Computed values

Task: estimate the DFT (r2SCAN) result for monoclinic Cu2SO4 [C2/c].
Answer: total (electronic + ionic) dielectric constant 6.6

Q: What does r2SCAN and PBEsol+U give for orthorhombic LaCrS3 [Pnma]?
A: The total (electronic + ionic) dielectric constant is 21.1.

Task: estimate the DFT (r2SCAN) result for YScO3 [Pnma].
Answer: total (electronic + ionic) dielectric constant 26.1
As measured, YScO3 (amorphous) has a static permittivity of 17 (film).

Q: What does r2SCAN and r2SCAN+rVV10 give for tetragonal BaMgSbF [P4/nmm]?
A: The total (electronic + ionic) dielectric constant is 13.6.

Q: What does r2SCAN and r2SCAN+rVV10 give for rhombohedral MgCd4S5 [R3m]?
A: The total (electronic + ionic) dielectric constant is 8.2.

Q: What does r2SCAN and r2SCAN+rVV10 give for orthorhombic Hg2BeTe3 [Cmc2_1]?
A: The total (electronic + ionic) dielectric constant is 15.9.

Q: What does r2SCAN and r2SCAN+rVV10 give for monoclinic Sr3Al2As4 [C2/c]?
A: The total (electronic + ionic) dielectric constant is 15.1.

Q: What does DFT (r2SCAN) give for rhombohedral SrTi4(AsO4)6 [R-3]?
A: The total (electronic + ionic) dielectric constant is 17.3.

Task: estimate the r2SCAN and PBEsol+U result for LaCrOS2 [Pnma].
Answer: total (electronic + ionic) dielectric constant 19.6

Task: estimate the r2SCAN and r2SCAN+rVV10 result for WS2 [P-6m2].
Answer: total (electronic + ionic) dielectric constant 9.4

Q: What does DFT (r2SCAN) give for orthorhombic MgTa2S4 [Imm2]?
A: The total (electronic + ionic) dielectric constant is 14.1.

Task: estimate the DFT (r2SCAN) result for hexagonal Nd3AgSiS7 [P6_3].
Answer: total (electronic + ionic) dielectric constant 14.8

Task: estimate the DFT (r2SCAN) result for monoclinic LiAsSe2 [Cc].
Answer: total (electronic + ionic) dielectric constant 15.3

Task: estimate the DFT (r2SCAN) result for orthorhombic BiInO3 [Pna2_1].
Answer: total (electronic + ionic) dielectric constant 44.7
Experimentally, BiInO3 (Pnma) has a static permittivity of 45 (film, impedance analyser).

Task: estimate the PBEsol+U result for orthorhombic MgFe2O5 [Cmcm].
Answer: total (electronic + ionic) dielectric constant 30.4

Q: What does DFT (r2SCAN) give for trigonal Ba3Ga2Ge4O14 [P321]?
A: The total (electronic + ionic) dielectric constant is 10.2.

Q: What does r2SCAN+U and HSE06 give for monoclinic NaMn3(HPO4)2(PO4) [C2/c]?
A: The total (electronic + ionic) dielectric constant is 9.1.

Q: What does r2SCAN+U and HSE06 give for Cr3W(PO4)6 [P1]?
A: The total (electronic + ionic) dielectric constant is 15.0.

Q: What does DFT (r2SCAN) give for orthorhombic LaPS [Pnma]?
A: The total (electronic + ionic) dielectric constant is 16.8.

Task: estimate the DFT (r2SCAN) result for cubic HfSnF6 [Fm-3m] (remark: has imaginary modes).
Answer: total (electronic + ionic) dielectric constant 13.2

Q: What does r2SCAN and r2SCAN+rVV10 give for monoclinic Sn2O3 [C2/m]?
A: The total (electronic + ionic) dielectric constant is 10.5.

Q: What does DFT (r2SCAN) give for Bi2MgPtO6 [P21/c]?
A: The total (electronic + ionic) dielectric constant is 27.0.

Q: What does r2SCAN+U and HSE06 give for AgNiCoF6 [C2/c]?
A: The total (electronic + ionic) dielectric constant is 6.6.

Task: estimate the DFT (r2SCAN) result for trigonal LaPdSbO6 [P312].
Answer: total (electronic + ionic) dielectric constant 14.5